Simulation summary

compound & symmetry & case & theory & volume [Å³ per atom] & measured \\
\hline
hexagonal ZnS (zinc monosulfide) & P6$_3$mc & P63mc starting geometry (form 1) & WC & 19 & ZnS (8-layer polytype, P63mc): volume 19.71 Å³/atom (diffraction) \\
B2 ScAl & Pm-3m & - & DFT (PBEsol) & 19 & - \\